First-principles data

crystal & space group & case & method & calculated smallest direct gap [eV] & expt. \\
\hline
tetragonal zinc monoselenide & P4/nmm, no. 129 & ε$_{biax}$ = +3% in the (001) plane & PBE+D3(BJ) & 1.093 & unstrained ZnSe (F-43m): band gap = 2.58 eV (298 K, direct) \\
α-CdSO4 & Pmn21 & +3% biaxial strain in the (001) plane, other dimensions held & PBE0@PBE & 5.498 & - \\
wurtzite ZnTe & P63mc & - & HSE06@PBE & 2.227 & ZnTe (P63mc): band gap = 2.3 eV (nanostructure, micro-photoluminescence of single nanowires at room temperature) \\
wurtzite GaP & P63mc & -1% biaxial strain in the (0001) plane & GW (G0W0@PBE) & 2.202 & GaP (P63mc): band gap = 2.19 eV (nanostructure, film, 10 K, photoluminescence excitation) \\